{"formula": "AlInN2", "case": "thin (11-20)-oriented layer, about 8 Å thick (on the ordered crystal's own axes)", "xc": "PBE", "computed bandgap energy [eV]": 1.11}
{"formula": "ZnMgCd2Te4", "sg": "I-4, #82", "xc": "revPBE+D3(BJ)", "computed bandgap energy [eV]": 1.34}
{"formula": "MoW2S3Se3", "sg": "Cm, #8", "case": "two-dimensional crystal, 1 layer", "xc": "LDA", "computed bandgap energy [eV]": 1.67}
{"formula": "Al2ZnP2I2", "case": "two-dimensional crystal", "xc": "HSEsol", "computed bandgap energy [eV]": 2.50}
{"formula": "CsLuS2", "sg": "R-3m", "xc": "PBE+D3(BJ)", "computed bandgap energy [eV]": 2.14}
{"formula": "chalcopyrite GaInP2", "xc": "HSE06@PBE", "computed bandgap energy [eV]": 1.98, "observed": "Ga0.5In0.5P (alloy, F-43m): band gap = 1.9 eV (298 K, direct, random alloy (disordered Ga/In))"}
{"formula": "Ru2GeSi", "sg": "P2_1, #4", "case": "(001) face, 4.8 Å film", "xc": "HSE03", "computed bandgap energy [eV]": 0.00, "observed": "bulk RuSi0.5Ge0.5 (alloy, P213): band gap = 0.2 eV (electrical transport)"}
{"formula": "Zn2STe", "sg": "R3m, #160", "xc": "revTPSS", "computed bandgap energy [eV]": 0.49, "observed": "ZnS0.5Te0.5 (alloy): band gap = 2.36 eV"}
{"formula": "SnHfO4", "sg": "Cmmm, #65", "case": "(100) face, 6.7 Å film", "xc": "rSCAN", "computed bandgap energy [eV]": 2.24}
{"formula": "hexagonal diamond Si", "case": "(10-10) face, 10.0 Å film, hydrogen-capped", "xc": "PBE0@PBE", "remark": "doubtful: differences from other cells or methods may come from unequal k-meshes, smearings or other settings", "computed bandgap energy [eV]": 2.17, "observed": "bulk Si (4-layer polytype, P63/mmc): band gap = 1.2 eV (optical transmission)"}
{"formula": "In2TeSe", "sg": "Cm, #8", "case": "two-dimensional crystal, 1 layer", "xc": "r²SCAN+rVV10", "computed bandgap energy [eV]": 1.83}
{"formula": "wurtzite InSb", "sg": "P63mc", "case": "(10-10) surface, 15.9 Å film", "xc": "PBEsol", "computed bandgap energy [eV]": 0.38, "observed": "bulk InSb (F-43m): band gap = 0.16 eV"}